We ran OFR2 on CeNi (Cmcm) and found that its formation energy per atom is -0.26 eV/atom. Experimentally, CeNi (Cmcm) has a formation enthalpy of -60.6 kJ/mol (powder, high-temperature direct synthesis calorimetry).
We ran DFT (PBEsol) on ZrMoN2 (P3m1) and found that its atomic volume is 10.8 Å3/atom.